{"formula": "Pb₃SSeTe (112̄0) surface", "sg": "P3m1", "case": "thickness t = 4.3 Å", "xc": "HSE06@PBE", "ionisation energy [eV]": 5.19}
{"formula": "tetragonal diiron arsenide", "sg": "P4/nmm", "lab value": "volume 13.10 Å³/atom (diffraction)", "xc": "MACE-MPA-0 (machine-learned potential)", "cell volume per atom [Å^3/atom]": 13.0}